Computed values

| Formula | Symmetry | System | Theory | Remark | Minimum direct gap from r²SCAN-based G₀W₀ [eV] | Difference between the direct and fundamental band gaps (G0W0 from r2SCAN) [eV] | measured |
|---|---|---|---|---|---|---|---|
| tetragonal ordered In₀.₅Al₀.₅Sb | #122 | start: r²SCAN | G0W0@r²SCAN | - | 1.42 | 0.00 | - |
| hexagonal sodium lanthanum sulfide (NaLaS₂) | #186 | - | G0W0@r²SCAN | - | 4.34 | 0.27 | - |
| cubic lithium orthoniobate (Li₃NbO₄) | #215 | start: r²SCAN | G0W0@r²SCAN | - | 8.08 | 0.03 | - |
| antifluorite K2Se | Fm-3m | start: r²SCAN | G0W0@r²SCAN | - | 4.19 | 0.09 | - |
| orthorhombic potassium trisulfide (K₂S₃) | #36 | start: r²SCAN | G0W0@r²SCAN | - | 3.35 | 0.05 | - |
| RhAsS | Pca21 | start: r²SCAN | G0W0@r²SCAN | - | 2.24 | 0.33 | - |
| orthorhombic Ba₃Zr₂S₇ | #63 | start: r²SCAN | G0W0@r²SCAN | - | 2.02 | 0.08 | Ba3Zr2S7 (P42/mnm): band gap 1.28 eV (single crystal, 295 K, photoluminescence peak) |
| trigonal ordered Cs₀.₅Na₂.₅As | #156 | start: r²SCAN | G0W0@r²SCAN | - | 0.62 | 0.01 | - |
| TlSe-type thallium monosulfide | - | start: r²SCAN | G0W0@r²SCAN | - | 1.81 | 0.46 | TlS (TlS II, α-NaFeO2 type, R-3m): optical gap 1.0 eV (298 K, high-pressure phase retained at ambient pressure, uncertainty 0.1 eV, optical absorption) |
| BeSiF6 | Fm-3m | start: r²SCAN | G0W0@r²SCAN | - | 13.67 | 0.00 | - |
| rhombohedral TlRhSnBr₆ | #146 | start: r²SCAN | G0W0@r²SCAN | - | 2.75 | 0.13 | - |
| cubic barium samarium niobate (Ba₂SmNbO₆) | #225 | - | G0W0@r²SCAN | 4f levels left out | 4.92 | 0.00 | - |